First-principles data

crystal; symmetry; case; functional; remark; highest-frequency Γ mode without LO–TO splitting [1/cm]; experiment
BiLiO2; P4mm, no. 99; -; rev-vdW-DF2; without LO-TO splitting; 470; -
zinc blende GaSb; F-43m, no. 216; ε_biax = -1.5% in the (111) plane; CHGNet 0.3.0+D3(BJ) (machine-learned potential); without LO-TO splitting; 120; unstrained GaSb (zinc blende, F-43m): highest zone-centre phonon 225.6 cm⁻¹ (Raman scattering)
GaY5N6; Amm2; -; PET-MAD-S 1.6 (machine-learned potential); without LO-TO splitting; 666; -
In2GeSiO7; Cm, no. 8; ε_biax = +1.5% in the (100) plane; MACE-MPA-0 (machine-learned potential); without LO-TO splitting; 1002; -
ScAlN2; P4/mmm; -; PBE; without LO-TO splitting; 616; -
GePb5C2; R3m; -; PET-MAD-S 1.6 (machine-learned potential); without LO-TO splitting; 642; -
PaLaBa2O6; Fm-3m, no. 225; -; MACE-MPA-0 (machine-learned potential); without LO-TO splitting; 736; -
wurtzite GaN; -; -; GFN1-xTB (tight binding); without LO-TO splitting; 461; highest zone-centre phonon 692 cm⁻¹ (300 K, inelastic x-ray scattering)
AlIn2As2Sb; P3m1, no. 156; at 2 GPa; PBEsol; without LO-TO splitting; 315; -
HgZn4Te5; I-4; -; PET-OMat-S (machine-learned potential); without LO-TO splitting; 169; -
ordered InP0.5Sb0.5; P-4m2, no. 115; +2.4% [100]/[001] shear strain; PET-OMat-S (machine-learned potential); without LO-TO splitting; 264; -
Cr4GaInC2; P-6m2; -; PET-OMat-S (machine-learned potential); without LO-TO splitting; 647; -
Li2PdH4; I4/mmm; -; PBE; without LO-TO splitting; 1871; -
Al2ZnPdBe2; Pm, no. 6; -; PET-OMat-S (machine-learned potential); without LO-TO splitting; 569; -
SnF2; P41212, no. 92; +1.6% [100] uniaxial strain; PBE; without LO-TO splitting; 414; -
ordered In0.6Al0.4As; Cm, no. 8; -; SevenNet-0 (machine-learned potential); without LO-TO splitting; 306; -